Computed values

Within hybrid DFT (HSE06), Cl substituting for S in a sheet of SrS2O6 (25% Cl) is found to have a calculated largest energy gap near the Fermi level of 2.706 eV, a calculated E$_{gap}$ (HOMO-LUMO) of 2.706 eV, a net spin magnetization integrated over the cell of 1 Bohr magnetons and a maximum atom-resolved spin moment of 0.168 Bohr magnetons.
Within DFT-LDA, a neutral Cd vacancy in CdZn$_2$Se$_2$Te [P3m1] (24-atom cell) is found to have a calculated largest energy gap near the Fermi level of 0.857 eV and a calculated E$_{gap}$ (HOMO-LUMO) of 0.000 eV.
Mg$_3$CdZn$_2$O$_6$ [Pmm2] was studied in hybrid DFT (HSE06), where its calculated largest energy gap near the Fermi level equals 2.714 eV and its calculated E$_{gap}$ (HOMO-LUMO) equals 2.714 eV.
BaIn$_2$Ir$_4$Sn$_4$ [I$\bar{4}$2m] was studied in hybrid DFT (HSE06), where its calculated largest energy gap near the Fermi level equals 0.444 eV and its calculated E$_{gap}$ (HOMO-LUMO) equals 0.444 eV.
P on the O site (site 6 of 6) in Sr$_4$Hf$_3$ZrO$_{12}$ [P$\bar{1}$] (1 in 24) was studied in hybrid DFT (HSE06), where its calculated largest energy gap near the Fermi level equals 2.160 eV, its calculated E$_{gap}$ (HOMO-LUMO) equals 1.577 eV, its net spin magnetization integrated over the cell equals 1 Bohr magnetons and its maximum atom-resolved spin moment equals 0.486 Bohr magnetons.
A neutral Sr vacancy in Sr2ZrSnO6 [C2/m] (30-atom cell) was studied in HSE12s, where its calculated largest energy gap near the Fermi level equals 5.416 eV, its calculated E$_{gap}$ (HOMO-LUMO) equals 0.294 eV, its net spin magnetization integrated over the cell equals 2 Bohr magnetons and its maximum atom-resolved spin moment equals 0.407 Bohr magnetons.
CdHgZnS3 [P1] was studied in HSE06@PBE, where its calculated largest energy gap near the Fermi level equals 1.543 eV and its calculated E$_{gap}$ (HOMO-LUMO) equals 1.543 eV.
Fr$_2$ZnTe$_2$ [C2/c] was studied in hybrid DFT (HSE06), where its calculated largest energy gap near the Fermi level equals 2.493 eV and its calculated E$_{gap}$ (HOMO-LUMO) equals 2.493 eV.
In the lab, undoped CdSnO3 (ilmenite, R-3) shows a band gap of 3.07 eV. Within M06-SX, In on the Sn site in ilmenite CdSnO$_3$ (1 in 8) is found to have a calculated largest energy gap near the Fermi level of 2.477 eV, a calculated E$_{gap}$ (HOMO-LUMO) of 0.000 eV, a net spin magnetization integrated over the cell of 1 Bohr magnetons and a maximum atom-resolved spin moment of 0.128 Bohr magnetons.
Tl substituting for Hg in Mg3HgZn2Te6 [P3m1] (1 in 4) was studied in r2SCANh (remark: doubtful), where its calculated largest energy gap near the Fermi level equals 0.426 eV, its net spin magnetization integrated over the cell equals 0.500 Bohr magnetons and its maximum atom-resolved spin moment equals 0.093 Bohr magnetons.
Within r2SCAN+D3(BJ), Al$_8$PAs$_7$ [R3] is found to have a calculated largest energy gap near the Fermi level of 0.853 eV and a calculated E$_{gap}$ (HOMO-LUMO) of 0.853 eV.
In the lab, Cd0.25Zn0.75S (alloy, P63mc) shows a band gap of 3.2 eV (film, optical absorption). CdZn$_3$S$_4$ [P$\bar{4}$m2] was studied in r2SCAN+D3(BJ)-ATM, where its calculated largest energy gap near the Fermi level equals 2.235 eV and its calculated E$_{gap}$ (HOMO-LUMO) equals 2.235 eV.
Cd$_7$ZnS$_2$Se$_6$ [Pm] was studied in HSEsol, where its calculated largest energy gap near the Fermi level equals 1.495 eV and its calculated E$_{gap}$ (HOMO-LUMO) equals 1.495 eV.
A neutral Ba vacancy in BaSO4 [Pnma] (48-atom cell) was studied in DD-PBE0, where its calculated largest energy gap near the Fermi level equals 7.807 eV, its calculated E$_{gap}$ (HOMO-LUMO) equals 1.112 eV, its net spin magnetization integrated over the cell equals 2 Bohr magnetons and its maximum atom-resolved spin moment equals 0.425 Bohr magnetons.
Within hybrid DFT (HSE06), As on the Te site (site 4 of 8) in Mg$_3$Cd$_5$Te$_8$ [Pm] (1 in 16) is found to have a calculated largest energy gap near the Fermi level of 1.880 eV and a calculated E$_{gap}$ (HOMO-LUMO) of 0.000 eV.
Within r2SCAN+rVV10, Zn on the Co site in CoAsO$_4$ [Pnc2] (1 in 4) is found to have a calculated largest energy gap near the Fermi level of 0.778 eV and a calculated E$_{gap}$ (HOMO-LUMO) of 0.000 eV.
Measurements on undoped Bi4Si3O12 (I-43d) find an optical gap of 4.35 eV (single crystal, transmission cut-off wavelength). S on the O site in Bi$_4$Si$_3$O$_{12}$ [I$\bar{4}$3d] (1 in 24) was studied in DFT (PBEsol), where its calculated largest energy gap near the Fermi level equals 3.372 eV and its calculated E$_{gap}$ (HOMO-LUMO) equals 3.372 eV.
Experiment gives undoped Bi2Te2Se (tetradymite, rhombohedral, R-3m) a band gap of 0.26 eV (powder, 300 K, diffuse reflectance FT-IR). Cd on the Bi site in tetradymite-type Bi$_2$Te$_2$Se (1 in 14) was studied in r2SCAN+rVV10, where its calculated largest energy gap near the Fermi level equals 0.745 eV and its calculated E$_{gap}$ (HOMO-LUMO) equals 0.000 eV.
Ti2Ru3Sb2 [R3m] was studied in GAM, where its calculated largest energy gap near the Fermi level equals 0.201 eV and its calculated E$_{gap}$ (HOMO-LUMO) equals 0.201 eV.
LiBaP [P63/mmc] was studied in DD-RSH-CAM, where its calculated largest energy gap near the Fermi level equals 1.693 eV and its calculated E$_{gap}$ (HOMO-LUMO) equals 1.693 eV.
Cd4HgS3Te2 [Cm] was studied in r2SCAN0, where its calculated largest energy gap near the Fermi level equals 1.184 eV and its calculated E$_{gap}$ (HOMO-LUMO) equals 1.184 eV.
NbS$_2$F$_2$ [P$\bar{1}$] was studied in DFT (PBEsol), where its calculated largest energy gap near the Fermi level equals 1.540 eV and its calculated E$_{gap}$ (HOMO-LUMO) equals 1.540 eV.
A neutral Pb vacancy (next to 3 S, 2 Se and 1 Te) in Pb$_8$S$_5$SeTe$_2$ [P2/m] (32-atom cell) was studied in hybrid DFT (HSE06), where its calculated largest energy gap near the Fermi level equals 0.986 eV and its calculated E$_{gap}$ (HOMO-LUMO) equals 0.000 eV.
Ga$_2$AlAs$_3$ [I$\bar{4}$m2] (under -1.2% of biaxial strain in the (001) plane) was studied in SCAN, where its calculated largest energy gap near the Fermi level equals 1.160 eV and its calculated E$_{gap}$ (HOMO-LUMO) equals 1.160 eV.